DFT results

Ba5Al6 in P-6m2, #187
functional: DFT-HSE06
near-Fermi-level density of states (DOS, window half-width ≈ 0.4 eV): 0.527 states/eV per atom
VRH shear modulus G: 18.67 GPa
Young's modulus (Voigt–Reuss–Hill average): 45.98 GPa
elastic stiffness c11: 55.85 GPa
elastic stiffness c12: 7.00 GPa
elastic stiffness c13: 19.24 GPa

B5PBi2Sb2 in I-4m2, #119
functional: DFT-r2SCAN
formation energy: 0.46 eV per atom

Zr6AgZn in Pm-3, #200
functional: PET-OMat-S (machine-learned potential)
remark: without LO-TO splitting
maximum zone-center phonon frequency (no LO-TO splitting): 226 cm-1

MgTaOs2 in P4/mmm, #123
functional: SevenNet-0 (machine-learned potential)
remark: doubtful: it relaxed to a cell whose proportions differ from the given one's by over 8%; without LO-TO splitting
maximum zone-center phonon frequency (no LO-TO splitting): 260 cm-1

Ba3Bi2 in R-3c, #167
functional: DFT-r2SCAN
electron band mass: 0.19 mₑ

Zn2SnSiP4 in I-4, #82
functional: PET-OMat-S (machine-learned potential)
formation energy: -0.26 eV per atom

Ti3V3Ir2 in R32
functional: HISS
computed energy band gap: 0.00 eV

HgZnSn2Sb4 in Ama2, #40
functional: DFT-r2SCAN
V/N: 33.4 A^3/atom

YScIn2N4 in I-4m2, #119
functional: PET-MAD-S 1.6 (machine-learned potential)
remark: without LO-TO splitting
maximum zone-center phonon frequency (no LO-TO splitting): 532 cm-1

Ti5Cu3 in P4/mmm
functional: DFT-PBEsol
elastic stiffness c33: 168.0 GPa
elastic stiffness c44: 85.06 GPa
Poisson's ratio νH in the Hill approximation: 0.335
polycrystalline longitudinal sound velocity: 5.800 km/s
polycrystalline transverse sound velocity: 2.889 km/s
Debye temperature (elastic): 394.8 K

Zr3Pd4Sb4 in I-42m, #121
functional: DFT-r2SCAN
remark: doubtful
harmonic average of the effective mass of holes over crystal directions: 0.440 mₑ

C9H5N in P-1, #2, external pressure of 1 GPa
functional: rVV10
V/N: 10.1 A^3/atom
observed: C9H5N (P-1) at ambient pressure: volume 11.28 Å³/atom (120 K, diffraction)